Computed values

Y3InTe2 (yttrium indium telluride) (Immm); r2SCAN+rVV10; B0: 61 GPa
TiSi2O6 (P42/mnm); r²SCAN; B0: 279 GPa
cristobalite-type boron arsenate; r²SCAN; B0: 58 GPa [lab value: bulk modulus = 49 GPa (powder, high-pressure X-ray diffraction)]
InNbS2 (P-6m2); r2SCAN+rVV10; B0: 62 GPa
antiperovskite La3InO (Pm-3m); r2SCAN+rVV10; B0: 73 GPa
intermetallic Ca2Cu7Al3 (P2/m); r²SCAN; B0: 96 GPa
Y4NiS3 (yttrium nickel sulfide) (P2/c); r²SCAN; B0: 81 GPa
Ba4KSb3O (I4/mcm); r²SCAN; B0: 27 GPa
Yb3Sn5 (Cmcm); r²SCAN; B0: 48 GPa
Ti3PbN (titanium lead nitride) (Cmcm); r²SCAN; B0: 132 GPa
CdZn2O3 (cadmium zinc oxide) (Imm2); r²SCAN; B0: 134 GPa
CdKGeAs2 (P-1); r2SCAN+rVV10; B0: 29 GPa
LaHo3S6 (lanthanum holmium sulfide) (P21/m); r²SCAN; B0: 78 GPa
ZrOS (P213); r²SCAN; B0: 143 GPa
Ag3TiSe4 (silver titanium selenide) (P-43m); r²SCAN; B0: 23 GPa
Ca5ZnO6 (calcium zinc oxide) (C2/m); r²SCAN; B0: 124 GPa
α-Pd3Nb; r²SCAN; B0: 217 GPa
TaSbO4 (Pnna); r²SCAN; B0: 101 GPa
intermetallic Mo11Cr5 (Pm); r²SCAN; B0: 206 GPa
Cs2HfTe3O12 (R-3m); r²SCAN; B0: 124 GPa
SrGeTeO6 (P312); GGA-PBEsol; B0: 106 GPa
Ba3Mo2O9 (barium molybdenum oxide) (R-3c); r²SCAN; B0: 77 GPa
Cu8K3Te2S4 (C2/m); r2SCAN+rVV10; B0: 47 GPa
YAlSe3 (yttrium aluminum selenide) (Pnma); r²SCAN; B0: 54 GPa
CdZn4S5 (cadmium zinc sulfide) (I-4); r²SCAN; B0: 74 GPa
HfTi2N4 (hafnium titanium nitride) (Cmcm); r²SCAN; B0: 266 GPa
CsPO2N2H4 (P43212); r²SCAN; B0: 23 GPa
ScGa3N4 (scandium gallium nitride) (Cm); r²SCAN; B0: 178 GPa
MgKAsO4 (R-3); r²SCAN; B0: 65 GPa
TmCo3Be2 (P6/mmm); r²SCAN; B0: 137 GPa
AlAgSiO4 (R3c); r²SCAN; B0: 64 GPa
CuMnVO4 (Cmcm); r2SCAN+U; B0: 121 GPa